Crystal & Space group & Case & measured & Theory & Computed band gap [eV] \\
\hline
ordered Hf$_{0.75}$Zr$_{0.25}$O$_{2}$ & P$\bar{4}$m2 & (110)-plane biaxial strain: -1% & - & HSE06@PBE & 6.33 \\
Ba3V2O8 & R-3m & +2% biaxial strain in the (0001) plane & unstrained Ba3V2O8 (R-3m): band gap = 3.8 eV (powder, diffuse reflectance) & r²SCANh & 5.13 \\
scandium bismuth oxide (ScBiO$_{4}$) & Cmmm & (010)-plane biaxial strain: +1%, cell clamped out of plane & - & HSE06 hybrid DFT & 1.67 \\
AuRh7 & Fm-3m & -2.4% uniaxial strain along [110] & - & HSE06 hybrid DFT & 0.00 \\